formula & space group & theory & volume [Å³/atom] & expt. \\
\hline
hexagonal Ag2O & P-3m1 & SevenNet-l3i5 (machine-learned potential) & 14.9 & Ag2O (Pn-3m): volume 17.50 Å³/atom (diffraction) \\
Zr$_{3}$ScInGa & P3m1 & DFT (PBE) & 21.4 & - \\
ordered PdSe$_{0.5}$S$_{1.5}$ & Pc & PET-MAD-S 1.6 (machine-learned potential) & 20.7 & - \\
In$_{5}$AlAsSb$_{5}$ & P1 & DFT-LDA & 31.8 & - \\
ordered PbS$_{0.5}$Se$_{0.5}$ & P4/mmm & LAK & 29.7 & - \\
MgCdZnO3 & P3m1 & MACE-MPA-0+D3(BJ) (machine-learned potential) & 13.4 & - \\
rock-salt InN & - & DFT (PBEsol) & 12.6 & InN (P63mc): volume 15.39 Å³/atom (diffraction) \\
GeSi$_{3}$C & Cm & DFT (PBEsol) & 16.1 & - \\
Si$_{4}$GeC$_{3}$ & P$\bar{4}$3m & PET-MAD-S 1.6 (machine-learned potential) & 12.5 & - \\
Al$_{6}$PN$_{5}$ & Cm & DFT (PBEsol) & 11.8 & - \\
KNaZn$_{2}$F$_{6}$ & Fm$\bar{3}$m & SCAN & 12.9 & - \\
Fe2SeTe & P-6m2 & DFT (PBE) & 17.6 & - \\
Ge$_{2}$SnN$_{4}$ & Pm & DFT (PBEsol) & 13.6 & - \\
NbTi$_{3}$O$_{8}$ & C2/m & DFT (PBEsol) & 10.7 & - \\
Mg$_{3}$ZnS$_{3}$Se & Pmm2 & PET-OMat-S (machine-learned potential) & 23.2 & - \\
ordered Mg$_{0.6}$Zn$_{0.4}$O & Immm & MACE-MPA-0 (machine-learned potential) & 9.9 & - \\